Q: What does SevenNet-0 (machine-learned potential) give for Co2NiCuAl2In2 [No. 25] (1/1 SL)?
A: The volume is 14 Å³ per atom.

Task: estimate the PET-OMat-S (machine-learned potential) result for HfRh2AsP [No. 164] (2/2 SL).
Answer: volume 17 Å³ per atom

Q: What does PET-MAD-S 1.6 (machine-learned potential) give for TaTiRu2 [No. 51] (1/1 SL)?
A: The volume is 15 Å³ per atom.

Task: estimate the MACE-MPA-0 (machine-learned potential) result for MnSe [P63/mmc] (remark: not the ground state).
Answer: volume 20 Å³ per atom
Experiment gives MnSe (P63mc) a volume of 24.70 Å³/atom (diffraction).

Task: estimate the LDA result for CuAgP2N4 [I-4] (1 + 1 superlattice).
Answer: volume 10 Å³ per atom

Task: estimate the rev-vdW-DF2 result for AgAuP2O4 [Pm] (2 + 2 superlattice).
Answer: volume 15 Å³ per atom

Q: What does MACE-MPA-0 (machine-learned potential) give for MnCoGe [No. 194]?
A: The volume is 13 Å³ per atom.

Task: estimate the r2SCAN result for NbCd3 [No. 221].
Answer: volume 20 Å³ per atom
As measured, NbCd3 (Pm-3m) has a volume of 18.72 Å³/atom (diffraction).

Task: estimate the PBEsol result for Sc2GaS [No. 194].
Answer: volume 19 Å³ per atom

Task: estimate the PBEsol result for Mn2FeIr2CoGa2 [No. 115].
Answer: volume 12 Å³ per atom

Task: estimate the HSE06 result for YNiPtB2C [Cmme] (1 + 1 superlattice).
Answer: volume 12 Å³ per atom

Task: estimate the PBEsol result for ScCu2Ag2Sn [Imm2] (1 + 1 superlattice).
Answer: volume 17 Å³ per atom

Q: What does r2SCAN+rVV10 give for Sr2La2CoRh [No. 12] (2/2 SL)?
A: The volume is 32 Å³ per atom.

Q: What does r2SCAN give for SrAuPb2 [No. 63]?
A: The volume is 31 Å³ per atom.

Task: estimate the MACE-MPA-0 (machine-learned potential) result for Mg2Zn2Cd2S4TeSe [No. 8] (1/1 SL).
Answer: volume 25 Å³ per atom

Q: What does PBEsol give for Ni6CuAu [P2/m] (1 + 1 superlattice)?
A: The volume is 11 Å³ per atom.

Task: estimate the r2SCAN result for TiNbC [No. 164] (2/2 SL).
Answer: volume 14 Å³ per atom

Task: estimate the vdW-DF2 result for CuCo2Sn [No. 123].
Answer: volume 14 Å³ per atom

Q: What does MACE-MPA-0 (machine-learned potential) give for Cr3Fe3N2 [No. 150] (1/1 SL)?
A: The volume is 10 Å³ per atom.

Q: What does PBEsol give for SrCo2Ga2 [No. 70]?
A: The volume is 18 Å³ per atom.

Q: What does r2SCAN give for HfFeZn2Ag2 [No. 115] (2/2 SL)?
A: The volume is 16 Å³ per atom.

Q: What does PET-OMat-S (machine-learned potential) give for NbIrNi4 [F-43m]?
A: The volume is 12 Å³ per atom.

Task: estimate the SevenNet-l3i5 (machine-learned potential) result for Sr3Zn [No. 123].
Answer: volume 43 Å³ per atom

Q: What does PET-MAD-S 1.6 (machine-learned potential) give for TiNbW2C3 [No. 10] (2/2 SL)?
A: The volume is 12 Å³ per atom.

Q: What does PBEsol give for Ag4InGa [No. 38] (1/1 SL)?
A: The volume is 17 Å³ per atom.

Q: What does PET-OMat-S (machine-learned potential) give for Ti2SeS [No. 187] (1/1 SL)?
A: The volume is 16 Å³ per atom.

Q: What does r2SCAN give for Ti6SnPb [Pm-3] (1 + 1 superlattice)?
A: The volume is 18 Å³ per atom.

Q: What does r2SCAN give for VCr2 [I4/mmm]?
A: The volume is 12 Å³ per atom.

Task: estimate the HSE06 result for MgCdSc4O2 [No. 166] (1/1 SL).
Answer: volume 17 Å³ per atom

Task: estimate the PBEsol result for PtAg3 [No. 221].
Answer: volume 16 Å³ per atom

Q: What does HSE06 give for AgNiIn2 [P-6m2]?
A: The volume is 18 Å³ per atom.

Task: estimate the PBEsol result for EuCaMgPAs [No. 36].
Answer: volume 24 Å³ per atom